Calculations on Ge2 Li1 O6 V1 in C2/c with r²SCAN+U yield a cell volume per atom of 10.8 Å³/atom. Experimentally, Ge2 Li1 O6 V1 (P21/c) has a volume of 11.04 Å³/atom (diffraction).
Calculations on SrPbO$_{3}$ (strontium plumbate) in Pnma with PBE yield a calculated minimum direct band gap of 0.83 eV. Experiment gives it a band gap of 1.76 eV (optical).
Calculations on Ag1 Cu1 Te2 Tl2 in Pmc2$_{1}$ with r²SCAN+rVV10 yield a crystal density of 8.96 g cm⁻³, an energy relative to competing phases of 30 meV per atom and an atomization energy per atom of 3.04 eV per atom.
With r²SCAN+D4, we obtain for Ac3 Sc1 Te6 in R-3c a cell volume per atom of 34.5 Å³/atom.
With r2SCAN, we obtain for B1 Rh2 in Pnma a crystal density of 10.45 g cm⁻³, an energy relative to competing phases of 77 meV per atom, an atomization energy per atom of 5.92 eV per atom and a DOS at E$_{F}$ of 0.77 per eV per atom.
With r²SCAN+U, we obtain for NaFeF$_{4}$ (sodium tetrafluoroferrate) in I4$_{1}$md a highest magnetic moment on any atom of 3.99 Bohr magnetons, a saturation magnetic polarisation J$_{s}$ of 0.00 T and an energy change from FM to the most stable non-FM ordering of -40 meV per magnetic atom.
With r²SCAN+rVV10, we obtain for Fe1 Na5 S4 in P2$_{1}$/m a magnetic moment per atom of 0.00 μ_B/atom.
With HSE06, we obtain for CaPtF$_{6}$ (calcium hexafluoroplatinate) in R-3 a calculated energy gap of 4.96 eV.
With PBE, we obtain for TmPtSn in P-62m a crystal density of 12.46 g cm⁻³ and a DOS at E$_{F}$ of 0.33 per eV per atom.
With HSE06, we obtain for F4 Pm1 Rb1 in P4/mmm (remark: 4f levels left out) a calculated energy gap of 8.41 eV.
With r2SCAN, we obtain for Al1 Co4 Sc3 in R-3m a cell volume per atom of 14.2 Å³/atom.
With r2SCAN, we obtain for Al4 Sc1 Zr1 in P6$_{3}$mc a formation energy per atom of -0.56 eV per atom.
With r²SCAN+rVV10, we obtain for alpha-osmium tetraphosphide in P2$_{1}$/c a shear modulus μ of 126 GPa and an elastic modulus of 306 GPa.
With HSE06, we obtain for Pb1 Ra4 Te5 in I4/mmm a calculated minimum direct band gap of 1.97 eV.
Calculations on Cs1 Na2 in I4$_{1}$/amd with r2SCAN yield a formation energy per atom of 0.06 eV per atom.
Calculations on Ba3Co3O8 in P-3m1 with r²SCAN+U yield a formation energy per atom of -1.98 eV per atom.